[HISS] Cu2 O5 Y2 (010) surface (space group C2/m, #12), 7.8 Å thick: calculated smallest direct gap = 0.559 eV
[HSE06+D3] CuC4NH3I (space group P-1): calculated smallest direct gap = 2.037 eV; vs measured: optical gap = 2.28 eV (powder, diffuse reflectance)
[hybrid DFT (HSE06)] Ag5 Br2 F3 (100) surface (space group C2/m, #12), 20.6 Å thick: calculated smallest direct gap = 1.241 eV
[HISS] Ca6 O1 Sn2 (101̄0) surface (space group P3̄m1, #164), 11.9 Å thick: calculated smallest direct gap = 0.635 eV
[DFT (PBEsol)] Ge3 N4 O3 Y2, (100)-oriented slab, ≈8-Å-thick layer, indices in the ordered crystal's lattice basis: calculated smallest direct gap = 0.873 eV
[HISS+SOC] N2 O1 Ta1 Y1 (010) surface (space group Pmc2₁, #26), 12.2 Å thick: calculated smallest direct gap = 3.895 eV; vs measured: bulk N2 O1 Ta1 Y1 (alloy, Pnma): band gap = 2.1 eV (diffuse reflectance)
[LAK] Ge1 Mg2 Se4 (101) surface (space group I4̄2m, #121), 15.7 Å thick: calculated smallest direct gap = 2.512 eV; vs measured: bulk Ge1 Mg2 Se4 (orthorhombic, Pnma): band gap = 2.02 eV (single crystal)
[SG4] Li2 S3 Te1 (001) surface (space group P2₁/c, #14), 7.7 Å thick: calculated smallest direct gap = 1.208 eV; vs measured: bulk Li2 S3 Te1 (P21/c): optical gap = 1.95 eV (at an unstated temperature, from the optical absorption spectrum)
[HSEsol] Be1 P2 (001) surface (space group P2₁/c, #14), 3.4 Å thick: calculated smallest direct gap = 1.456 eV
[hybrid DFT (HSE06)] Cd3 Mg1 Se1 Te3 (space group P3m1, #156): calculated smallest direct gap = 1.405 eV, hole mass (harmonic mean over directions) = 0.324 m_e
[HSE03+SOC] Al3 As1 Ga1 N3 (112̄0) surface (space group P3m1, #156), 8.2 Å thick: calculated smallest direct gap = 0.841 eV
[DFT (PBEsol)] SrCaAuN (space group Cmcm), (110) surface, 10.8 Å film: calculated smallest direct gap = 0.233 eV
[rev-vdW-DF2] Se4 Te1 Zr1 (space group P2/m, #10), ultrathin sheet, 1-layer: calculated smallest direct gap = 1.049 eV
[r2SCAN+SOC] SnO (space group Pca21): calculated smallest direct gap = 2.351 eV; vs measured: SnO (P4/nmm): smallest direct gap = 2.5 eV
[hybrid DFT (HSE06)] CuIn2PSe2 (space group I-4m2), (100) surface, 8.2 Å film: calculated smallest direct gap = 0.909 eV
[SOGGA] Cd3 Mg2 S5 (space group I4̄m2, #119): calculated smallest direct gap = 1.708 eV
[AM05] Y4N2Te3 (space group C2/m): calculated smallest direct gap = 1.102 eV
[DFT (r2SCAN)] orthorhombic PdS₂ (space group Pbca, #61) (remark: doubtful: the gap is so narrow that the bands may be crossed or inverted): calculated smallest direct gap = 1.007 eV
[HSEsol+SOC] Pb3 S5 Zn2 (010) surface (space group C2/m, #12), 4.1 Å thick: calculated smallest direct gap = 2.318 eV
[HISS] Pb2 S1 Sn1 Te2 (112̄0) surface (space group P3m1, #156), 4.4 Å thick: calculated smallest direct gap = 2.129 eV
[MS1] Bi1 O3 Y1 (0001) surface (space group R3̄, #148), 19.7 Å thick: calculated smallest direct gap = 2.879 eV; vs measured: Bi1 O3 Y1 (defective fluorite-type cubic, Fm-3m): smallest direct gap = 3.6 eV (film, spectroscopic ellipsometry and optical transmission)
[GW (G0W0 from PBE)] S7 Se1 Sn3 Zr1 (space group Pm, #6): calculated smallest direct gap = 1.611 eV
[hybrid DFT (HSE06)] Cd1 Se4 Te1 Zn4 (100) surface (space group I4̄m2, #119), 6.2 Å thick: calculated smallest direct gap = 2.329 eV
[DFT (PBEsol)] As5 Ga1 In4 (100) surface (space group I4̄, #82), 9.5 Å thick: calculated smallest direct gap = 0.801 eV; vs measured: In0.8Ga0.2As (alloy, zinc blende, F-43m): band gap = 0.55 eV (film, 77 K, photoluminescence)